1. Tl2SnF6 in P-3m1, trigonal: HSE06@PBE computed Eg (direct) 5.585 eV
2. TiPb2NbO6 in Pmm2, orthorhombic: r²SCAN ρ 8.392 g/cm³, mean nearest-neighbour (NN) spacing 2.098 Å, a 4.010 Å, lattice parameter b 8.018 Å, unit-cell edge length c 4.007 Å, mean bond length between the Ti site and its 6 nearest neighbours 2.000 Å
3. ordered Sn0.25Si0.25Ge0.5 in C2/m, monoclinic, +1% biaxial strain in the (001) plane: PET-OMat-S (machine-learned potential) volume per atom 26 Å^3/atom
4. platinum in Im-3m, cubic: EAM (force field) energy relative to the face-centred cubic (fcc) structure 19.58 meV/atom
5. GaTe, sheet, +0.75% biaxial strain in its plane: PBE+D3(BJ) electron effective mass m* 0.28 m₀
6. silver monoiodide-IV, +3% biaxial strain in the (001) plane: PBE+D3 (remark: without LO-TO splitting) highest phonon wavenumber at q = 0 (without LO–TO splitting) 113 cm^-1 [measured: AgI (P63mc): highest zone-centre phonon 112 cm⁻¹ (nanostructure, Raman scattering)]
7. LaYAl2O6 in I-42m, tetragonal, at 4.5 GPa: PBEsol harmonic average of the effective mass of holes over crystal directions 1.039 m₀
8. ordered Si0.5Ge2.5N4 in Pm, monoclinic, +2.25% shear strain between [010] and [001]: PBEsol computed band gap 2.5 eV
9. ordered PbS0.6Se0.4 in R-3m, rhombohedral: rSCAN computed Eg (direct) 0.520 eV
10. PbSi3C2Ge2 in Cmm2, orthorhombic, -3% uniaxial strain along [001]: r²SCAN a 6.395 Å, lattice parameter b 7.980 Å, unit-cell edge length c 5.211 Å, ρ 5.753 g/cm³, mean nearest-neighbour (NN) spacing 2.103 Å, min. Pb–1NN distance 2.502 Å
11. Ru2Co2PtSi10 in R3m, rhombohedral: PBEsol formation energy -0.5 eV/atom
12. CuRu3 in R-3m, rhombohedral: rSCAN (remark: doubtful) mean Fermi velocity ⟨vF⟩ 5.214 10⁵ m/s
13. manganese monotelluride in Cmc21, orthorhombic, +0.75% uniaxial strain along [010]: PBEsol (remark: doubtful) harmonic average of the effective mass of holes over crystal directions 1.415 m₀ [measured: MnTe (hexagonal, P63/mmc): hole mass 0.47 m_e (5e+19 carriers per cm³, 77 to 240 K, p-type, from thermopower)]
14. indium(II) telluride, ultrathin sheet: PBEsol computed band gap 1.4 eV
15. ordered Sn0.25Si0.75O2 in C2/m, monoclinic, +2% biaxial strain in the (010) plane: HSE06@PBE computed Eg (direct) 5.143 eV
16. CsCl-type caesium bromide in Pm-3m, cubic: r²SCAN computed band gap 5.3 eV [measured: band gap 7.3 eV (CsCl type, mostly low-temperature values)]